[PET-MAD-S 1.6 (machine-learned potential)] In2GaP2Bi (P3m1): volume per atom = 28 Å³/atom
[r²SCAN+rVV10] tungsten selenide WSe2, sheet, isotropic in-plane strain of -0.5%: valence band maximum below the vacuum level = 5.3 eV
[PET-MAD-S 1.6 (machine-learned potential)] rhombohedral barium strontium titanium oxide BaSrTi2O6 (R3m, #160), -3% equibiaxial strain in (0001), other strain components zero: E_strain = 26.55 meV per atom, direction-averaged in-plane stress σ_ip (positive for tension) = -12.49 GPa
[DFT-LDA] tetragonal manganese cobalt arsenide MnCoAs (P4/nmm, #129): volume per atom = 12 Å³/atom
[PET-OMAD-S (machine-learned potential)] tetragonal Sn2Ge5Si (I-42m, #121), (001)-plane biaxial strain: +1%: E_strain = 1.326 meV per atom, direction-averaged in-plane stress σ_ip (positive for tension) = 0.839 GPa
[WC] cubic RuTi2 intermetallic (Fm-3m, #225): volume per atom = 18 Å³/atom
[PET-MAD-S 1.6 (machine-learned potential)] orthorhombic perovskite TiBaO3: volume per atom = 13 Å³/atom [lab value: volume 12.85 Å³/atom (diffraction)]
[GLLB-SC] tetragonal rhodium niobium oxide RhNbO4 (I41md, #109): calculated bandgap energy = 2.1 eV
[HSE06@PBE] cubic indium gallium phosphide In3GaP4 (P-43m, #215), +2.4% equibiaxial strain in (111), other strain components zero: calculated bandgap energy = 0.9 eV [lab value: In0.75Ga0.25P (P63mc): band gap 1.6 eV (nanostructure, 10 K, photoluminescence assigned to band-to-band emission)]
[GGA-PBE] rhombohedral Pd6GeBi (R-3m, #166), (0001)-plane biaxial strain: +3%: calculated bandgap energy = 0.0 eV
[revTPSS] trigonal copper gallium aluminum oxide Cu2GaAlO4 (P-3m1, #164), under uniaxial strain of +1% in the [11-20] direction (remark: doubtful): hole effective mass m_h* harmonically averaged over directions = 2.731 m₀
[rigid-ion Morse (force field)] rhombohedral iron oxide Fe2O3 (R-3c, #167), (10-10)-plane biaxial strain: +1.5%: volume per atom = 10 Å³/atom [lab value: unstrained Fe2O3 (C2/c): volume 10.07 Å³/atom (293 K, diffraction)]
[r²SCAN] hexagonal hafnium molybdenum nitride HfMoN2 (P-6m2, #187), +2.25% shear deformation between [11-20] and [0001]: electronic density of states near the Fermi level (within about 0.2 eV) = 0.245 states/eV per atom, ⟨v_F⟩ = 2.384 10⁵ m/s
[GGA-PBEsol] BaPbZr2O6 (Pmm2), +1.6% uniaxial strain along [001] (remark: doubtful): hole effective mass m_h* harmonically averaged over directions = 1.800 m₀
[GGA-PBE] trigonal Pb6S5Se (P-3m1, #164), (0001)-plane biaxial strain: -2.4%: volume per atom = 27 Å³/atom
[r²SCAN] tetragonal ruthenium cobalt silicide RuCoSi4 (P4/mmm, #123) (remark: without LO-TO splitting): top zone-centre optical mode = 389 cm^-1
[HSE] Pb2SSe (R-3m), +1.5% biaxial strain in the (0001) plane: calculated minimum direct band gap = 0.740 eV [lab value: unstrained PbS0.5Se0.5 (alloy, Fm-3m): band gap 0.33 eV (300 K)]
[GGA-PBE] tetragonal InBi intermetallic (P4/nmm, #129), under uniaxial strain of -2.4% in the [001] direction: ⟨v_F⟩ = 6.358 10⁵ m/s, E_strain = 1.032 meV per atom, stress along the uniaxial loading direction (positive for tension) = -0.454 GPa
[GGA-PBE] rhombohedral lanthanum lutetium aluminum oxide LaLuAl2O6 (R32, #155): lowest optical-branch frequency at the BZ center (negative for an imaginary mode) = -108.9 cm^-1, average high-frequency dielectric constant = 4.441, long-wavelength index of refraction (isotropic average) = 2.107, n_e − n_o = -0.033
[r²SCAN] W2MoN3 (Imm2), Imm2 order with 50% unlike pairs: calculated bandgap energy = 0.0 eV
[rigid-ion Morse (force field)] rhombohedral TiSi3O8 (R3m, #160), R3m ordering, 50% unlike pairs: volume per atom = 18 Å³/atom
[PBE0@PBE] Li4SrSe2Cl2 (P4/mmm): calculated bandgap energy = 4.8 eV
[vdW-DF-cx] rhombohedral Fe2CuNi intermetallic (R-3m, #166): electronic density of states near the Fermi level (within about 0.2 eV) = 0.857 states/eV per atom, ⟨v_F⟩ = 3.306 10⁵ m/s, spin polarization near E_F = -41.18 %, maximum local spin moment = 2.325 Bohr magnetons
[GGA-PBEsol] monoclinic sodium chromium selenide NaCrSe2 (C2/m, #12), under 2 GPa (remark: not the ground state): maximum local spin moment = 2.715 Bohr magnetons [lab value: NaCrSe2 (R-3m) at ambient pressure: ordered moment 2.36 μB (for Cr, powder neutron diffraction)]
[r²SCAN+rVV10] monoclinic tungsten arsenide WAs2 (C2/m, #12): electronic density of states near the Fermi level (within about 0.2 eV) = 0.353 states/eV per atom
[LDA (VWN)] tetragonal lithium arsenide LiAs (P4/mmm, #123): electronic density of states near the Fermi level (within about 0.2 eV) = 0.260 states/eV per atom
[GGA-PBEsol] tetragonal barium lead titanium oxide BaPbTi2O6 (P4/mmm, #123): density = 7.208 g/cm^3, avg. NN distance r_NN = 2.132 Å, unit-cell edge length a = 3.955 Å, c lattice constant = 7.897 Å, mean bond length between the Ti site and its 6 nearest neighbours = 1.976 Å
[vdW-DF-C09] IrO2 (P42/mnm), -0.75% biaxial strain in the (001) plane (remark: without LO-TO splitting): top zone-centre optical mode = 784 cm^-1 [lab value: unstrained IrO2 (rutile, P42/mnm): highest zone-centre phonon 752 cm⁻¹ (A1g, highest of Raman-active modes only, Raman scattering)]
[GGA-PBEsol] orthorhombic Cd4S3Se (Pmm2, #25), (001)-plane biaxial strain: -0.8%: volume per atom = 26 Å³/atom
[r²SCAN] orthorhombic iridium tungsten oxide IrWO5 (Amm2, #38), (001)-plane biaxial strain: -0.8%: unit-cell edge length a = 3.750 Å, cell parameter along the b axis = 3.899 Å, c lattice constant = 12.44 Å, density = 8.331 g/cm^3, avg. NN distance r_NN = 1.884 Å, minimum distance from O to its nearest neighbors = 1.788 Å
[r²SCAN] tetragonal strontium ruthenium niobium oxide Sr2RuNbO6 (P4/mmm, #123): electronic density of states near the Fermi level (within about 0.2 eV) = 0.192 states/eV per atom, spin polarization near E_F = -77.93 %, maximum local spin moment = 0.925 Bohr magnetons
[EAM (force field)] FeCoNi2 (P-3m1) (remark: without LO-TO splitting): top zone-centre optical mode = 310 cm^-1